Calculated properties

Crystal; Symmetry; Case; Method; Remark; Atomic volume [Å3/atom]; measured
Ba2RuHgN; P4/mmm; -; GAM; -; 27.8; -
cubic ordered Hg₀.₂₅Zn₀.₇₅S; P4̄3m, #215; ordered, space group P4̄2m; PBEsol; -; 20.7; -
Zn4SSePo2; I-42m; -; r2SCAN; -; 26.0; -
triclinic AuCu₂Ba₄; P1, #1; ordered, space group P1; r2SCAN; -; 39.0; -
orthorhombic Nb₃TiP₄; Pmm2, #25; -; HSE06; -; 14.9; -
tetragonal CdRbCl₂Br; P4/mmm, #123; -; CHGNet 0.3.0 (machine-learned potential); -; 31.6; -
rhombohedral Hg₄Mg₃Se₂Te₅; R3m, #160; under 6 GPa pressure; HSE06; -; 29.0; -
Hf3Pt; Cmcm; -; PBEsol; -; 20.0; -
rhombohedral ordered Na₀.₂₅Li₀.₇₅AuBr₂; R3̄m, #166; -1.2% (0001) biaxial strain; r2SCAN; -; 27.1; -
BaTiSe3; Pm-3m; -; HISS; -; 25.3; -
cubic Mg₆GeO₈; Fm3̄m, #225; +0.8% (001) biaxial strain; PBEsol; -; 10.0; -
orthorhombic NbMoS₄; Pmma, #51; -; r2SCAN+D3(BJ); -; 18.7; -
tetragonal ordered Mo₀.₅W₀.₅Se₃; P4mm, #99; -; PBEsol; -; 33.0; -
orthorhombic Ga₂Fe₃Cr₃; Pmmm, #47; -; PBEsol; doubtful; 11.6; -
Ga5AlB2N8; P3m1; at 3 GPa; MACE-MPA-0 (machine-learned potential); -; 9.9; -
4H-SnS2; P63mc; at 2 GPa; r2SCAN+rVV10; -; 21.8; -
wurtzite mercury sulfide; P6₃mc, #186; -; HSE03; -; 26.2; HgS (F-43m): volume 25.05 Å³/atom (diffraction)
α-AuTi; -; uniaxially strained by -1.6% along [001]; r2SCAN; -; 16.8; unstrained AuTi (Pm-3m): volume 17.23 Å³/atom (diffraction)
tetragonal Ni₂CoFe; I4/mmm, #139; -2.4% (001) biaxial strain; r2SCAN; -; 10.6; -
hexagonal AgPt₅; P6̄2m, #189; -; SevenNet-l3i5 (machine-learned potential); -; 16.5; -
InPbIO6; P312; -; LDA; -; 14.5; -
Cr3Si-type PtV₃; -; under 6 GPa pressure; SevenNet-l3i5 (machine-learned potential); -; 13.6; PtV3 (Pm-3n) at ambient pressure: volume 13.95 Å³/atom (diffraction)
A15 triniobium tin; Pm3̄n, #223; +2% (001) biaxial strain; MACE-MPA-0 (machine-learned potential); -; 19.5; unstrained Nb3Sn (Pm-3n): volume 18.33 Å³/atom (diffraction)
Sr3Zn; P4/mmm; +2% biaxial strain in the (001) plane; LDA; -; 35.2; -